First-principles data

Crystal & Space group & Case & Method & Volume [Å³ per atom] & observed \\
\hline
W₂N & P6₃/mmc & - & optB88-vdW & 12.4 & - \\
wurtzite-derived BeSiN₂ & - & -0.8% biaxial strain in the (001) plane & PBEsol & 8.2 & unstrained BeSiN2 (Pna21): volume 8.36 Å³/atom (diffraction) \\
MgZn₂SSe₂ & I-4m2 & +1% biaxial strain in the (100) plane & PBEsol & 22.7 & - \\
TiSb₂ & P4/nmm & - & TPSS & 22.4 & TiSb2 (I4/mcm): volume 21.42 Å³/atom (293 K, diffraction) \\
TiNb2 & Cmcm & - & SCAN+rVV10 & 17.4 & - \\
NbPtCu4 & F-43m & - & PBEsol & 12.7 & - \\
Ti₅MoC₃N₃ & P3m1 & - & PBEsol & 9.7 & - \\
MgRh₂Si & Fm-3m & - & rSCAN & 13.2 & - \\
MgAuZn2Se4 & I-42m & -1.2% biaxial strain in the (001) plane & PBEsol & 23.6 & - \\
LaYCu₂S₄ & P-3m1 & -0.75% biaxial strain in the (11-20) plane & r2SCAN & 27.4 & - \\
K₂NaIrF₆ & Fm-3m & - & r2SCAN & 14.7 & - \\
BiSeBr & P2₁/m & - & rVV10 & 32.9 & - \\